Computed values

* TiNi2Si3 [R3m, rhombohedral], external pressure of 4.5 GPa: WC theoretical band gap 0.00 eV
* TiAl3-type Pd3In: rev-vdW-DF2 volume 16.3 Å³ per atom
* Mg2HfZrRh2Ga2 [Fmm2, orthorhombic]: PBEsol density of states within about 0.4 eV of the Fermi level 0.473 states/eV per atom
* PbCoS2 [P4/nmm], spins ferromagnetic: GAM (remark: doubtful) largest spin moment on one atom 0.601 μB
* CrAsS2 [C2/m, monoclinic], at the lattice parameters of CrSbS2: HSE12s net moment 0.00 μB per atom
* Ir5Ni2Si2Ge2 [P3m1, trigonal]: PET-OMat-S (machine-learned potential) energy of formation -0.23 eV per atom
* PoBiBr [P3m1, trigonal]: HSE06+D3 onset of strong absorption (10 per μm) 2.178 eV, reflectance at 589 nm 36.04 %, refractive index at 589 nm 3.960, extinction coefficient at 589 nm 0.405, refractive index at 193 nm 0.640, extinction coefficient at 193 nm 1.677
* CaLa2RhO6 [R-3, rhombohedral]: PBEsol elastic constant C13 74.65 GPa, elastic constant C33 175.7 GPa, elastic constant C44 36.26 GPa, largest spin moment on one atom 0.539 μB, Poisson's ratio (Hill average) 0.339, longitudinal speed of sound in a polycrystal 5.315 km/s
* NbNi [P4/mmm, tetragonal], at the lattice parameters of NbPd: AM05 density of states within about 0.2 eV of the Fermi level 0.988 states/eV per atom, mean Fermi velocity 3.904 10⁵ m/s, largest spin moment on one atom 0.000 μB
* CsRbNaAs [P6_3mc, hexagonal]: r²SCAN+D3(BJ)-ATM (remark: doubtful) hole mass (harmonic mean over directions) 1.153 m_e
* CaTiIrAl [P4/nmm, tetragonal], ε_biax = -1.5% in the (110) plane: PET-OMat-S (machine-learned potential) volume 17.2 Å³ per atom
* NaLuTe2 [P-6m2, hexagonal]: r²SCAN energy of formation -1.18 eV per atom
* Ni2Au [P-3m1, trigonal]: AM05 net moment 0.42 μB per atom
* Hf2RuPdP2 [I-42d, tetragonal]: r²SCAN mean electron mass 0.45 electron masses
* β-CuGaO2, uniaxial [001] strain of -2.4%, laterally clamped: CAM-B3LYP theoretical smallest direct gap 4.471 eV, median energy of the optical transitions 11.83 eV [lab value: CuGaO2 (Pna21): optical gap 1.47 eV (at an unstated temperature, by diffuse reflectance, on a powder)]
* CrRh12Zn3 [P4/mmm, tetragonal], at the lattice parameters of CrPt12Zn3: HSE06 net moment 0.10 μB per atom
* Hf2Ru3N5 [I4/mmm, tetragonal]: r²SCAN density 11.46 g/cm³, mean distance to the nearest neighbour 2.143 Å, lattice constant a 3.101 Å, lattice constant c 22.00 Å, mean distance from the Ru site to its 6 nearest neighbours 2.189 Å
* BaSc2Te4O12 [P-1, triclinic]: r²SCAN longest distance from Sc to its first shell of neighbours 2.214 Å
* SrIn6Zn4 [P-6m2, hexagonal]: vdW-DF-C09 volume 22.9 Å³ per atom
* Al7P2As3N2 [R3m, rhombohedral]: PET-OMat-S (machine-learned potential) (remark: without LO-TO splitting) top optical phonon 697 cm⁻¹
* Nb3W4Mo [P4/mmm, tetragonal]: PBEsol+DMFT theoretical band gap 0.00 eV
* CoCuInSb [P2/m, monoclinic]: SevenNet-0 (machine-learned potential) bulk modulus 93 GPa
* UPdSb [P63/mmc]: PBEsol+SOC net moment 0.70 μB per atom
* NaUO4 [R-3m, rhombohedral], ε_biax = +1.2% in the (0001) plane: PBEsol (remark: without LO-TO splitting) top optical phonon 745 cm⁻¹